First-principles data

a rutile (101) TiO2/SiO2 SL (2 and 1 cation planes in turn, stress-free, space group P21/c, the ideal rutile cell's axes) was studied in DFT-LDA (remark: not checked against measurements), where its cell length a equals 4.386 Å, its lattice parameter b equals 4.408 Å, its c-axis lattice constant equals 2.868 Å, its V/f.u. equals 27.72 Å3 and its largest absolute difference between a cell angle and 90° equals 0.5 °.

Within DFT (PBEsol), TiO2 (anatase, 8 f.u. cell, 1 Zr in place of Ti) ((101) film at +2% biaxial strain, space group P1, the ideal anatase cell's axes) (remark: not checked against measurements) is found to have a cell length a of 3.747 Å, a lattice parameter b of 3.872 Å, a c-axis lattice constant of 9.862 Å, a V/f.u. of 35.76 Å3 and a largest absolute difference between a cell angle and 90° of 1.6 °.

the polar Pca2₁ phase of HfO2 with 12.5 cat.% La and compensating vacancies on 3.12% of O sites ((001) film at 0% biaxial strain, one quasi-random Hf28La4O62 cell) was studied in DFT-LDA (remark: not checked against measurements), where its a-axis lattice parameter equals 5.211 Å, its lattice constant b equals 5.049 Å and its c-axis lattice parameter equals 5.098 Å.

zinc-blende-type GaN alloyed with Er at a cation fraction of 16.7% (stress-free, one quasi-random Ga40Er8N48 cell) was studied in DFT-LDA (remark: not checked against measurements), where its a-axis lattice parameter equals 4.567 Å.

the 180° domain wall on (11-20) in wurtzite Al0.917Y0.083N (the armchair inversion boundary, one random arrangement of 240 sites) was studied in r2SCAN+rVV10, where its cell length a (monodomain) equals 3.161 Å and its c-axis lattice constant of the single-domain state equals 5.036 Å.

Within r2SCAN meta-GGA, wurtzite AlN doped with Ge (6.25% of cation sites), charge-compensated by cation vacancies (2.08% of cation sites) (stress-free, one quasi-random Al44Ge3N48 cell) (remark: not checked against measurements) is found to have an a-axis lattice parameter of 3.112 Å and a c-axis lattice parameter of 4.987 Å.

Within DFT (PBEsol), the polar Pca2₁ phase of Hf0.5Zr0.5O2 with 6.25 cat.% Gd and compensating vacancies on 1.56% of O sites ((111) film at -3% biaxial strain, one quasi-random Hf15Zr15Gd2O63 cell) (remark: not checked against measurements) is found to have an a-axis lattice parameter of 5.185 Å, a lattice constant b of 5.009 Å and a c-axis lattice parameter of 5.061 Å.

B-substituted wurtzite AlN (6.25% cation-site substitution) (stress-free, one quasi-random Al45B3N48 cell) was studied in r2SCAN+rVV10 (remark: not checked against measurements), where its a-axis lattice parameter equals 3.071 Å and its c-axis lattice parameter equals 4.924 Å.

polar orthorhombic (Pca21) Hf0.5Zr0.5O2 with Mg on 3.12% of the cation sites and W on 3.12% of the cation sites (stress-free, one quasi-random Hf15Zr15MgWO64 cell) was studied in r2SCAN+rVV10 (remark: not checked against measurements), where its a-axis lattice parameter equals 5.245 Å, its lattice constant b equals 5.030 Å and its c-axis lattice parameter equals 5.058 Å.

Within r2SCAN meta-GGA, a random hcp Ru0.917Ti0.083 alloy is found to have an a-axis lattice constant of 2.712 Å, a lattice constant c of 4.289 Å, a mean nearest-neighbour Ru-Ru distance of 2.681 Å, a ⟨d(Ru-Ti)⟩ of 2.697 Å and a mean nearest-neighbour Ti-Ti distance of 2.823 Å.

Within DFT-LDA, polar o-Hf0.5Zr0.5O2 with 6.25% of the cations replaced by Ce ((001) film at -2% biaxial strain, one quasi-random Hf15Zr15Ce2O64 cell) (remark: not checked against measurements) is found to have an a-axis lattice parameter of 5.111 Å, a lattice constant b of 4.924 Å and a c-axis lattice parameter of 5.119 Å.

Within DFT (PBEsol), planar-constrained hexagonal h-AlN with 16.7% of the cations replaced by In (clamped to the wurtzite phase's (0001) plane at -2% biaxial strain, one quasi-random Al40In8N48 cell) (remark: not checked against measurements) is found to have an a-axis lattice parameter of 3.115 Å and a c-axis lattice parameter of 4.893 Å.

monoclinic ZrO2 (P21/c) was studied in r2SCAN meta-GGA, where its a-axis length equals 5.153 Å, its lattice parameter b equals 5.229 Å, its c-axis lattice parameter equals 5.327 Å and its unit-cell angle β equals 99.356 °. When it is measured, a = 5.151, b = 5.212, c = 5.317 Å (high-resolution neutron powder diffraction, on the paper's own axes).

the rutile polymorph of TiO2 ((001) film strained 50% of the way to the lattice of MoO2, space group I-4, the ideal rutile cell's axes a ≤ b) was studied in DFT-LDA (remark: not checked against measurements), where its cell length a equals 4.683 Å, its lattice parameter b equals 4.683 Å, its c-axis lattice constant equals 2.875 Å and its V/f.u. equals 31.53 Å3.

Ca-substituted wurtzite Zn0.67Mg0.33O (4.17% cation-site substitution) (stress-free, one quasi-random Zn30Mg16Ca2O48 cell) was studied in r2SCAN+rVV10 (remark: not checked against measurements), where its a-axis lattice parameter equals 3.264 Å and its c-axis lattice parameter equals 5.159 Å.

zinc blende Al0.67Sc0.33N co-doped with 2.08% Mg and 2.08% Ti on the cation sites (stress-free, one quasi-random Al30Sc16TiMgN48 cell) was studied in DFT (PBEsol) (remark: not checked against measurements), where its a-axis lattice parameter equals 4.543 Å.

AgHf (P4/nmm, No. 129) was studied in RPBE, where its a-axis length equals 3.471 Å and its c-axis lattice parameter equals 6.745 Å.

Within DFT (PBEsol), polar orthorhombic (Pca21) ZrO2 with Sn on 12.5% of the cation sites (stress-free, one quasi-random Zr28Sn4O64 cell) (remark: not checked against measurements) is found to have an a-axis lattice parameter of 5.273 Å, a lattice constant b of 5.046 Å and a c-axis lattice parameter of 5.077 Å.

Within DFT (PBEsol), B-substituted wurtzite GaN (16.7% cation-site substitution) ((0001) film at +3% biaxial strain, one quasi-random Ga40B8N48 cell) (remark: not checked against measurements) is found to have an a-axis lattice parameter of 3.166 Å and a c-axis lattice parameter of 4.956 Å.

the rutile polymorph of TiO2 ((100) film strained 25% of the way to the lattice of RhO2, space group Pnnm, the ideal rutile cell's axes) was studied in r2SCAN+rVV10 (remark: not checked against measurements), where its cell length a equals 4.574 Å, its lattice parameter b equals 4.556 Å, its c-axis lattice constant equals 2.984 Å and its V/f.u. equals 31.09 Å3.

Within DFT (PBEsol), In-substituted wurtzite Al0.83Sc0.17N (4.17% cation-site substitution) (stress-free, one quasi-random Al38Sc8In2N48 cell) (remark: not checked against measurements) is found to have an a-axis lattice parameter of 3.200 Å and a c-axis lattice parameter of 5.045 Å.

Within DFT (PBEsol), zinc-blende-type AlN alloyed with Sc at a cation fraction of 20.8% (stress-free, one quasi-random Al38Sc10N48 cell) is found to have an a-axis lattice parameter of 4.474 Å.

planar-constrained hexagonal h-GaN with 16.7% of the cations replaced by Zn and 8.33% by Nb (stress-free, one quasi-random Ga36Zn8Nb4N48 cell) was studied in r2SCAN+rVV10 (remark: not checked against measurements), where its a-axis lattice parameter equals 3.344 Å and its c-axis lattice parameter equals 4.679 Å.

rock salt AlN with O on 6.25% of the anion sites and compensating vacancies on 2.08% of the cation sites (stress-free, Al47N45O3 cell) was studied in r2SCAN meta-GGA (remark: not checked against measurements), where its a-axis lattice parameter equals 4.035 Å.

planar-constrained hexagonal h-GaN with 4.17% of the cations replaced by B (clamped to the wurtzite phase's (0001) plane at +1% biaxial strain, one quasi-random Ga46B2N48 cell) was studied in r2SCAN meta-GGA (remark: not checked against measurements), where its a-axis lattice parameter equals 3.189 Å and its c-axis lattice parameter equals 5.109 Å.

layered hexagonal (held flat) AlN with La on 16.7% of the cation sites, with the dopants filling adjacent basal planes in turn (stress-free, Al40La8N48 cell) was studied in r2SCAN+rVV10 (remark: not checked against measurements), where its a-axis lattice parameter equals 3.461 Å and its c-axis lattice parameter equals 4.546 Å.

polar orthorhombic (Pca21) Hf0.5Zr0.5O2 with Al on 6.25% of the cation sites and W on 3.12% of the cation sites (stress-free, one quasi-random Zr15Hf14Al2WO64 cell) was studied in DFT (PBEsol) (remark: not checked against measurements), where its a-axis lattice parameter equals 5.248 Å, its lattice constant b equals 5.001 Å and its c-axis lattice parameter equals 5.037 Å.

Within DFT (PBEsol), planar-constrained hexagonal h-AlN with 16.7% of the cations replaced by Sc (clamped to the wurtzite phase's (0001) plane at 0% biaxial strain, one quasi-random Al40Sc8N48 cell) (remark: not checked against measurements) is found to have an a-axis lattice parameter of 3.187 Å and a c-axis lattice parameter of 4.434 Å.

Within RPBE, L10 ZnPd is found to have an a-axis length of 2.9376 Å and a c-axis lattice parameter of 3.4502 Å. Experiment gives it a = 2.899, c = 3.346 Å (diffraction).

Within DFT (PBEsol), an anatase cell of 8 TiO2 units in which lutetium replaces 1 of the titanium atoms and fluorine replaces 1 of the oxygen atoms (lowest arrangement found, stress-free, space group Cmm2, the ideal anatase cell's axes a ≤ b) (remark: not checked against measurements) is found to have a cell length a of 3.777 Å, a lattice parameter b of 3.819 Å, a c-axis lattice constant of 9.895 Å and a V/f.u. of 35.69 Å3.

Within DFT-LDA, rs-Al0.75Sc0.25N with 12.5% Hf and 4.17% charge-compensating vacancies on the cation sites (stress-free, one quasi-random Al28Sc12Hf6N48 cell) (remark: not checked against measurements) is found to have an a-axis lattice parameter of 4.217 Å.

hexagonal wurtzite Al0.75Sc0.25N with a cation-site Be fraction of 4.17% and an anion-site O fraction of 4.17% (stress-free, one quasi-random Al34Sc12Be2N46O2 cell) was studied in r2SCAN meta-GGA (remark: not checked against measurements), where its a-axis lattice parameter equals 3.224 Å and its c-axis lattice parameter equals 4.981 Å.